According to SCAN, a two-dimensional structure of SnPtTe4 has a conduction band minimum below the vacuum level of 4.84 eV.
At the r2SCAN+D3(BJ) level, beta-Ge3N4 in #176 shows an electron effective mass of 0.26 m0.
At the DFT-HSE06 level, LiBiPb2O6 in #123 (at the lattice parameters of LiBiHf2O6) shows a calculated E_gap of 0.94 eV.
According to revPBE, a two-dimensional structure of In2Te3 has a calculated E_gap of 0.00 eV.
In experiments on SiO2 (P42/mnm), the density is 4.29 g/cm³ (stishovite, quenched, zero pressure) and a = 4.18, c = 2.667 Å (stishovite). At the DFT-PBEsol level, stishovite (SiO2) in #136 shows a ρ_calc of 4.233 g/cc, a mean NN distance of 1.766 angstrom, an a of 4.195 angstrom, a unit-cell edge length c of 2.679 angstrom and a ⟨dNN⟩ (Si site, 6-fold coordination) of 1.782 angstrom.
Measurements on unstrained Si3N4 (cubic spinel, Fd-3m) find a band gap of 4.8 eV (powder, soft X-ray absorption and emission spectroscopy). According to DFT-r2SCAN, gamma-Si3N4 in #227 (+1.6% isotropic strain within the (110) plane) has a calculated E_gap of 3.66 eV.
At the MACE-MPA-0+D3(BJ) (machine-learned potential) level, SnSi2Se6 in #5 (remark: doubtful: it relaxed to a cell whose proportions differ from the given one's by over 8%) shows an average volume per atom of 25.9 A^3/atom.
According to DFT-PBE, SmAuSi in P4/nmm (on the lattice of SmRuSi) has a DOS near EF (about ±0.2 eV) of 2.597 states/eV per atom, a spin polarization around the Fermi energy of 75.09 % and a maximum local spin moment of 5.391 Bohr magnetons.
At the DFT-PBEsol level, In2GaAlAs4 in #25 (-2.4% isotropic strain within the (100) plane) shows a calculated direct gap Eg,dir of 0.263 eV.
According to PBE+D4, InGaAl2O6 in Cm (-3% biaxial strain in the (010) plane) has a calculated direct gap Eg,dir of 3.249 eV.
At the DFT-PBE level, ScBiO3 in #9 (-3.6% isotropic strain within the (100) plane) shows a calculated E_gap of 2.45 eV.
According to DFT-PBE, MnNi2P in Fm-3m (remark: without LO-TO splitting) has a top zone-centre optical mode of 239 1/cm.
According to EAM (force field), FePtNi6 in #25 has a Voigt–Reuss–Hill shear modulus of 65.06 GPa, a polycrystalline Young's modulus (Hill) of 174.1 GPa, a ν (Hill average) of 0.338, a longitudinal sound speed in the polycrystalline material of 4.859 km s⁻¹, a vt (polycrystal) of 2.404 km s⁻¹ and a Debye temperature from elastic constants of 359.9 K.
According to DFT-PBE, wurtzite InSb has a min. optical phonon freq. at Γ (imag. as negative) of 29.07 1/cm.
According to DFT-PBEsol, Ca2PbZrO6 in Fm-3m (remark: doubtful) has a ρ_calc of 5.582 g/cc, a mean NN distance of 2.218 angstrom, an a of 8.266 angstrom and a ⟨dNN⟩ (Pb site, 6-fold coordination) of 2.099 angstrom.
According to PET-OMat-S (machine-learned potential), TaMnGe4 in #12 (+1.2% uniaxial deformation along [010]) has an E_strain of 0.560 meV/atom and a uniaxial normal stress (compression negative) of 1.102 GPa.
At the DFT-PBEsol level, θ-TaN in P-6m2 (+1% biaxial strain in the (0001) plane) shows a min. optical phonon freq. at Γ (imag. as negative) of 520.5 1/cm.
As measured, unstrained MnPS3 (layered MPS3 structure, C2/m) has a band gap of 2.94 eV (5 K, optical). According to r2SCAN+rVV10, MnPS3 in #12 (+2.25% uniaxial deformation along [010]) has a calculated E_gap of 1.95 eV.
According to DFT-HSE06, Mg3ZnSi2O8 in #166 has a calculated direct gap Eg,dir of 5.614 eV.
According to DFT-PBE, In2PAs in P-4m2 (at 0.5 GPa) has a min. optical phonon freq. at Γ (imag. as negative) of 67.80 1/cm.
According to DFT-r2SCAN, ZrGe3Si2N8 in #6 has an average volume per atom of 12.4 A^3/atom.
According to DFT-PBEsol, GeTiO3 in #148 (-2% isotropic strain within the (0001) plane) has a hole effective mass mh* harmonically averaged over directions of 0.562 m0.
At the HSE06@PBE level, GeSiO4 in #150 (-2.4% isotropic strain within the (0001) plane) shows a calculated direct gap Eg,dir of 6.030 eV.
At the DFT (LDA) level, AuCuFe2Bi2 in #115 shows a DOS near EF (about ±0.2 eV) of 1.052 states/eV per atom, a spin polarization around the Fermi energy of -59.76 % and a maximum local spin moment of 2.426 Bohr magnetons.